Computed values

PBEsol gives rutile GeO₂ (+1.6% strain applied along the [100] axis) a static dielectric constant of 14.3. In the lab, unstrained GeO2 (P42/mnm) shows a static permittivity of 14.5 (single crystal, in the basal plane, infrared reflectance).
r2SCAN predicts that S1 Sb1 in P6₃/mmc has a formation energy of 0.13 eV/atom.
PW91 gives FeTi2S2Se2 in C2/m a calculated band gap of 0.00 eV.
PBEsol gives Hf1 O6 Pb2 Zr1 in P4/mmm (at p = 5 GPa) a calculated band gap of 2.32 eV.
SevenNet-l3i5+D3(BJ) (machine-learned potential) gives Ca1 Mg2 Sb2 in P-3m1 a bulk modulus of 44 GPa.
HSE03 gives LaOBiS2 in P4/nmm a calculated band gap of 1.18 eV. As measured, LaOBiS2 (P4/nmm) has an optical gap of 1.0 eV (from a Tauc plot that assumes a direct transition, at an unstated temperature, by diffuse reflectance, on a powder).
r²SCAN+D3(BJ) gives H1 Li1 O1 in P4/nmm a volume of 8.3 Å³/atom. Experimentally, it has a volume of 9.08 Å³/atom (diffraction).
r2SCAN predicts that an isolated sheet of Br1 Cr1 O1 (biaxial strain ε_∥ = +3%) has a largest spin moment on one atom of 2.918 μB.
SevenNet-l3i5+D3(BJ) (machine-learned potential) gives Ba2SnTiO6 in P4mm an energy relative to the P4/mmm structure of -9.82 meV/atom.
PBE gives antifluorite Be₂Si a volume of 12.3 Å³/atom.
PW91 predicts that Co1 Rh1 in R-3m (remark: not the ground state) has a density of states within about 0.2 eV of the Fermi level of 1.509 states/eV per atom, a mean Fermi velocity of 3.709 10⁵ m/s, a spin polarisation near the Fermi level of -7.35 % and a largest spin moment on one atom of 1.639 μB.
PET-OMAD-S (machine-learned potential) predicts that a sheet of MoSSe (+1% biaxial strain in its plane) has an energy relative to the unstrained cell of 2.836 meV/atom and a mean in-plane stress, positive in tension of 1.517 N/m.
PBEsol+D3 predicts that zhangpeishanite (BaFCl) (at p = 1 GPa) has a calculated smallest direct gap of 5.629 eV.
r2SCAN predicts that pyrite-type RuS₂ (at p = 6 GPa) has a volume of 14.4 Å³/atom. Experimentally, RuS2 (Pa-3) at ambient pressure has a volume of 14.72 Å³/atom (diffraction).
PBE predicts that Co1 Pt1 Ru1 Si6 in Cmcm has a formation energy of -0.40 eV/atom.
PBE gives Al3NP2 in I-4m2 an elastic Debye temperature of 603.8 K.
RPBE predicts that NbP in P-6m2 (remark: doubtful: it includes the strain energy of another functional's geometry) has a formation energy of -0.97 eV/atom.
PET-OMat-S (machine-learned potential) predicts that Hf1 N3 Nb1 Ti1 in P-3m1 (ordered P-3m1 structure with 33% unlike-atom pairs) has a volume of 10.8 Å³/atom.
LDA predicts that Ge3 N8 Si3 in Pm (+1% biaxial (001) strain at constant perpendicular cell length) has a mean electron effective mass of 0.42 m_e.
GFN1-xTB (tight binding) gives Ga1 In3 N4 in P3m1 a volume of 16.1 Å³/atom.
PBEsol gives Hf4S5Se2Te in Cm a formation energy of -1.42 eV/atom.
PET-OMat-S (machine-learned potential) gives SnGe2Si5 in P3m1 (+1.6% biaxial strain in the (0001) plane) an energy relative to the unstrained cell of 5.576 meV/atom and a mean in-plane stress, positive in tension of 2.338 GPa.
MACE-MPA-0 (machine-learned potential) predicts that B2 Mn1 in P6/mmm (-1.2% biaxial strain parallel to (11-20)) (remark: not the ground state; without LO-TO splitting) has a highest zone-center phonon frequency of 895 cm-1.
PBE predicts that C1 Ge1 Si2 in P3m1 (-0.8% biaxial strain parallel to (11-20)) has a lattice constant a of 3.464 Å, a lattice constant c of 11.71 Å, a density of 3.814 g/cm³, a mean distance to the nearest neighbour of 2.058 Å, a shortest distance from C to its first shell of neighbours of 1.892 Å and a longest distance from C to its first shell of neighbours of 2.085 Å.